| Crystal | Symmetry | Method | Remark | Result | measured |
|---|---|---|---|---|---|
| USbTe | P4/nmm | PBE | - | calculated band gap 0.00 eV | band gap 0 eV (a metal, no gap) |
| Ba₂PtO₃ | Immm, orthorhombic | HSE06 | - | mean atomic volume 17.5 Å^3/atom | - |
| TaCo₃BeB | P6/mmm, hexagonal | r2SCAN | - | magnetic moment 0.00 μB/atom | - |
| B₂SeS | R-3m, rhombohedral | r2SCAN | - | mean atomic volume 15.8 Å^3/atom | - |
| CsCrFeP₂ | I-4m2, tetragonal | PBEsol | - | calculated band gap 0.00 eV | - |
| NaBaIrH₆ | F-43m, cubic | r2SCAN | - | mass density 5.05 g/cm^3; E_hull (compound itself excluded from the hull) -27 meV/atom; cohesive energy (E_coh) 3.32 eV per atom | - |
| Fe₂AlB₂ | P4/mbm, tetragonal | r2SCAN | - | mass density 6.05 g/cm^3; E_hull (compound itself excluded from the hull) 18 meV/atom; cohesive energy (E_coh) 5.36 eV per atom; N(EF) 0.10 per eV per atom | - |
| NaCuSe | P6₃mc, hexagonal | r2SCAN | - | magnetic moment 0.00 μB/atom | - |
| Tl₂Ra₂O₅ | Pbam, orthorhombic | r2SCAN | the crystal is unstable | reaction energy for O₂ evolution 2.17 eV per molecule | - |
| Ba5PdSn4 | P-1 | r2SCAN | - | formation energy -0.76 eV per atom | - |
| VO2 | Pca21 | HSE06 | - | calculated direct band gap 2.26 eV; mass density 4.74 g/cm^3 | VO2 (P21/c): density 4.65 g/cm³ (specific gravity) |
| S₃Cl | C2, monoclinic | r²SCAN+D4 | - | formation energy -0.11 eV per atom | - |
| Cs₂IBr | R-3m, rhombohedral | r2SCAN | - | formation energy -1.89 eV per atom | - |
| K3CuO2 | P42/mnm | PBE | - | calculated direct band gap 1.57 eV | - |
| Co4Si3P | R3 | r2SCAN | - | mean atomic volume 10.5 Å^3/atom | - |
| NaCrVO₆ | C2, monoclinic | r2SCAN | - | mass density 2.63 g/cm^3; E_hull (compound itself excluded from the hull) 28 meV/atom; cohesive energy (E_coh) 5.05 eV per atom | - |